Computed values

HgAgSI in No. 19 was studied in r²SCAN+D3, where its ΔEf equals -0.24 eV per atom.
Experimentally, InSe (R3m) has a formation enthalpy of -118 kJ/mol (powder, 298 K, standard enthalpy from Barin's thermochemical tables). beta-InSe was studied in vdW-DF3-opt2, where its ΔEf equals -0.48 eV per atom.
Within HSEsol, InYCa2S4 in No. 65 is found to have a ΔEf of -1.93 eV per atom.
CdCaC in No. 216 was studied in r2SCAN, where its ΔEf equals 1.14 eV per atom.
Within r2SCAN, ReWB in No. 12 is found to have a ΔEf of -0.29 eV per atom.
Within r2SCAN, SnNi2P in No. 62 is found to have a ΔEf of -0.40 eV per atom.
Within HSE06, LiBiS2 in I41/amd is found to have a ΔEf of -0.77 eV per atom.
Within r2SCAN, Co3Zn5Ga4 in P4/mmm is found to have a ΔEf of -0.03 eV per atom.
In the lab, TiFe2O4 (ulvöspinel, Fd-3m) shows a formation enthalpy of -1493.8 kJ/mol (298.15 K). TiFe2O4 in No. 12 was studied in r²SCAN+U, where its ΔEf equals -2.16 eV per atom.
AuCuRb2Cl6 in No. 12 was studied in HSEsol, where its ΔEf equals -1.16 eV per atom.
Within r²SCAN+D4, (C12H8Cl)Cl in No. 4 is found to have a ΔEf of 0.05 eV per atom.
Within PBE, half-Heusler BiPdY is found to have a ΔEf of -0.95 eV per atom.
CaLi2C3 in No. 139 was studied in r²SCAN+rVV10, where its ΔEf equals -0.20 eV per atom.
Within HSEsol, cubic double perovskite InAgCs2Br6 is found to have a ΔEf of -1.30 eV per atom.
CH3I in No. 62 was studied in r²SCAN+D4, where its ΔEf equals -0.11 eV per atom.
ordered Li3Sb0.5As0.5 in No. 187 was studied in HSE06, where its ΔEf equals -0.75 eV per atom.